DFT results

Formula	Space group	System	Functional	Remark	Result	expt.
TiHf2SiO8	I-4m2	-	LAK	-	volume 11.6 Å³ per atom	-
Si5Ge7	Cm	-	HSE06@PBE	-	computed smallest direct gap 0.774 eV	-
Cu2TeSe	P-6m2	-1% biaxial strain in the (0001) plane	RPBE+D3	-	volume 18.8 Å³ per atom	-
2H-tungsten diselenide	-	-	LDA	-	volume 19.5 Å³ per atom	volume 20.26 Å³/atom (diffraction)
NbMnC	Pnc2	+2.4% uniaxial strain along [001]	PBEsol	-	longest distance from C to its first shell of neighbours 2.135 Å; mean transverse strain -0.553 %	-
NiMn4Li3O8	C2/m	-	PBE+U	-	volume 9.7 Å³ per atom	-
W2ZnMgO8	P2	-1% uniaxial strain parallel to [001]	PET-OMAD-S (machine-learned potential)	-	energy relative to the unstrained cell 0.674 meV/atom; uniaxial stress, positive in tension -1.994 GPa	-
NbTaZrN3	Imm2	+2.4% biaxial strain parallel to (001)	PET-OMAD-S (machine-learned potential)	-	volume 11.2 Å³ per atom	-
Bi6GaIn5	P-4m2	-	PBE	doubtful	density of states within about 0.4 eV of the Fermi level 0.279 states/eV per atom	-
NbTi3HfN5	I4mm	-	LAK	-	density of states within about 0.2 eV of the Fermi level 0.370 states/eV per atom	-
Cd2SSe	R3m	-	SevenNet-0 (machine-learned potential)	-	elastic constant C44 12.48 GPa	-
ZnHfO3	R32	+2.25% uniaxial deformation along [0001], cell otherwise fixed	SevenNet-l3i5 (machine-learned potential)	-	energy relative to the unstrained cell 3.169 meV/atom; uniaxial stress, positive in tension 3.521 GPa	-
fcc palladium	-	-	LDA	-	density of states within about 0.2 eV of the Fermi level 2.069 states/eV per atom; mean Fermi velocity 3.047 10⁵ m/s; shear modulus (Hill average) 60.46 GPa; Young's modulus (Hill average) 166.6 GPa; elastic constant C11 273.9 GPa; elastic constant C12 204.1 GPa	shear modulus 48 GPa (polycrystal, 298 K), Young's modulus 123 GPa (fcc), C11 224 GPa (single crystal, 298 K), C12 177.1 GPa (single crystal, 293 K, ultrasonic)
C54 TiGe2	Fddd	-	PW91	-	density of states within about 0.2 eV of the Fermi level 0.366 states/eV per atom	-
HgKSb	P63/mmc	-3% uniaxial strain parallel to [1-100]	PBEsol	-	energy relative to the unstrained cell 4.818 meV/atom; uniaxial stress, positive in tension -1.574 GPa	-
ferroelectric lithium niobate	-	-1% uniaxial strain parallel to [11-20]	r2SCAN	-	energy relative to the unstrained cell 0.583 meV/atom; uniaxial stress, positive in tension -1.779 GPa	-
Nb3TaN4	Pmm2	-	MACE-MPA-0+D3(BJ) (machine-learned potential)	-	volume 10.8 Å³ per atom	-
fcc scandium dihydride	-	-	LDA	-	density of states within about 0.2 eV of the Fermi level 0.246 states/eV per atom; mean Fermi velocity 5.419 10⁵ m/s	-
magnesium silicon nitride	R3m	-1.5% biaxial strain parallel to (0001)	PBE	-	static permittivity 9.2	unstrained MgSiN2 (Pna21): static permittivity 10 (powder)
Li7TaSe6	R3	-	LDA	-	hole mass (harmonic mean over directions) 0.330 m_e	-
FePt	Pm-3m	-	PBE	not the ground state	energy of formation -0.06 eV per atom	FePt (P4/mmm): formation enthalpy -45.9 kJ/mol (give or take 0.02)
KGeAsI2	P-6m2	P = 1.5 GPa	PBEsol	-	density of states within about 0.2 eV of the Fermi level 1.073 states/eV per atom	-
AlScY6N8	C2/m	-	SevenNet-l3i5 (machine-learned potential)	without LO-TO splitting	top optical phonon 586 cm⁻¹	-
In3PAsSb	Imm2	-	PBEsol0	-	computed smallest direct gap 0.998 eV	-
Al2Ga2In3As7	R3m	-	r2SCAN	-	computed smallest direct gap 0.513 eV	-
NbTi4N5	I4/m	+1.5% biaxial strain parallel to (001)	r2SCAN	-	lattice constant a 6.862 Å; lattice constant c 4.252 Å; density 5.878 g/cm³; mean distance to the nearest neighbour 2.126 Å; shortest distance from Ti to its first shell of neighbours 2.126 Å; longest distance from Ti to its first shell of neighbours 2.218 Å	-
SnTi3	Pm-3m	-0.75% uniaxial strain parallel to [001]	SevenNet-l3i5 (machine-learned potential)	-	energy relative to the unstrained cell 0.119 meV/atom; uniaxial stress, positive in tension -0.274 GPa	-
AlInTe3	P63/mmc	-	PBEsol	-	lowest optical phonon at the zone centre (negative if imaginary) -85.43 cm⁻¹	-
hcp cobalt	P63/mmc	+3.6% biaxial strain parallel to (0001)	PBEsol	doubtful	mean Fermi velocity 3.326 10⁵ m/s	-
GeC4	R3m	-	PBE	-	energy of formation 0.79 eV per atom	-
fcc iron	-	-	PBE	not the ground state	mean Fermi velocity 3.669 10⁵ m/s; spin polarisation near the Fermi level 16.53 %; largest spin moment on one atom 1.078 μB; shear modulus (Hill average) 141.4 GPa; Young's modulus (Hill average) 347.0 GPa; elastic constant C11 338.3 GPa	ordered moment 0.7 μB (γ, for Fe, neutron diffraction), Young's modulus 120 GPa (austenite (fcc), 1185 K, dynamic technique), C11 154 GPa (γ (fcc), single crystal, 1428 K, adiabatic, approximate); Fe (α, Im-3m): shear modulus 81.4 GPa
InTlZnO4	R3m	-	SevenNet-l3i5+D3(BJ) (machine-learned potential)	-	lowest optical phonon at the zone centre (negative if imaginary) 58.79 cm⁻¹	-